## β1-trinickel silicide
DFT (LDA) results
average volume per atom: 10.1 Å³/atom

## tetragonal LuSi$_{2}$NbO$_{8}$ (No. 119)
PET-OMat-S (machine-learned potential) results
average volume per atom: 11.1 Å³/atom

## orthorhombic Ba$_{2}$Zn$_{4}$AlGaCd$_{2}$ (No. 38)
r2SCAN+rVV10 results
average volume per atom: 23.3 Å³/atom

## cubic zinc(II) sulfide, +2% strain applied along the [001] axis
DFT-PBEsol results
average volume per atom: 19.3 Å³/atom
lab value: unstrained ZnS (F-43m): volume = 19.84 Å³/atom (diffraction)

## Ni2PdSn (P4/mmm)
SOGGA11 results
average volume per atom: 14.8 Å³/atom

## 3R-Lu$_{2}$CCl$_{2}$
r2SCAN+D3(BJ) results
average volume per atom: 20.1 Å³/atom

## CsRbTe (P4/nmm)
DFT (r2SCAN) results
average volume per atom: 55.9 Å³/atom

## trigonal scandium oxysulphide (No. 164)
PET-OMat-S+D3(BJ) (machine-learned potential) results
average volume per atom: 13.4 Å³/atom
lab value: Sc2O2S (P63/mmc): volume = 13.43 Å³/atom (diffraction)

## Al2Te2ClI (P1)
rVV10 results
average volume per atom: 34.5 Å³/atom

## tetragonal Lu$_{2}$Zn$_{2}$AsSbO$_{2}$ (No. 99)
DFT-PBEsol results
average volume per atom: 17.2 Å³/atom

## cubic MgHf$_{3}$N (No. 221)
DFT (r2SCAN) results
average volume per atom: 17.6 Å³/atom

## cubic Nb$_{3}$Au (No. 223)
WC results
average volume per atom: 17.4 Å³/atom
lab value: volume = 17.73 Å³/atom (diffraction)

## Ti3GaC (Pm-3m)
hybrid DFT (HSE06) results
average volume per atom: 14.1 Å³/atom

## monoclinic CsAgO$_{2}$ (No. 15)
DFT (r2SCAN) results
average volume per atom: 24.6 Å³/atom

## hexagonal Ti$_{3}$Cu$_{4}$Sn$_{2}$ (No. 189)
DFT (r2SCAN) results
average volume per atom: 15.9 Å³/atom

## tetragonal Cr$_{3}$WSb$_{8}$ (No. 89)
optPBE-vdW results
average volume per atom: 21.4 Å³/atom

## Ba2Mn2FeCoP4 (C222), at 6 GPa
r2SCAN+SOC results
average volume per atom: 17.0 Å³/atom

## orthorhombic TlIn$_{4}$IBr$_{4}$ (No. 44)
PET-MAD-S 1.6 (machine-learned potential) results
average volume per atom: 37.4 Å³/atom

## tetragonal Pd$_{3}$FeAg$_{2}$ (No. 123)
DFT (LDA) results
remark: doubtful: it relaxed to a cell whose proportions differ from the given one's by over 8%
average volume per atom: 14.3 Å³/atom

## Si5Ge3Sn2 (R3m)
DFT-PBEsol results
average volume per atom: 23.5 Å³/atom

## trigonal Pb$_{3}$Hg$_{2}$ZnS$_{6}$ (No. 156)
DFT (r2SCAN) results
average volume per atom: 28.9 Å³/atom

## orthorhombic TiVRu$_{2}$N$_{2}$ (No. 44)
DFT (r2SCAN) results
average volume per atom: 11.2 Å³/atom

## rhombohedral AgTaCl$_{6}$ (No. 148)
LAK results
average volume per atom: 25.3 Å³/atom

## tetragonal NaSr$_{2}$AsO (No. 123)
DFT-PBEsol results
average volume per atom: 22.2 Å³/atom

## monoclinic Hf$_{3}$S$_{5}$Se (No. 8)
rVV10 results
average volume per atom: 23.3 Å³/atom

## Cs2ZnSnCl6 (Fm-3m)
PET-MAD-S 1.6 (machine-learned potential) results
average volume per atom: 29.4 Å³/atom

## tetragonal WMoSn (No. 139), -0.5% isotropic strain within the (001) plane
DFT-PBEsol results
average volume per atom: 18.3 Å³/atom

## MoNi2Si3 (R3m)
MS-B86bl results
average volume per atom: 13.6 Å³/atom

## monoclinic LuBrI$_{2}$ (No. 11)
vdW-DF-cx results
remark: doubtful: it relaxed to a cell whose proportions differ from the given one's by over 8%
average volume per atom: 33.4 Å³/atom

## orthorhombic V$_{3}$C$_{4}$ (No. 71)
r2SCAN+D3(BJ)-ATM results
average volume per atom: 7.9 Å³/atom

## trigonal SrScAu$_{2}$Ga$_{2}$ (No. 164)
MACE-MPA-0 (machine-learned potential) results
average volume per atom: 22.2 Å³/atom

## trigonal FrRbAg$_{2}$Te$_{2}$ (No. 164), P = 1.5 GPa
AM05 results
average volume per atom: 34.1 Å³/atom